According to GLLB-SC, the (100) surface plane of matlockite (PbFCl) (t_film = 4.1 Å) has a calculated Eg of 6.63 eV. In the lab, bulk PbFCl (P4/nmm) shows an optical gap of 4.59 eV (single crystal, transmission edge).
At the rev-vdW-DF2 level, an atomically thin sheet of SnPS3 in #148 (layer count 2) shows a calculated Eg of 1.60 eV.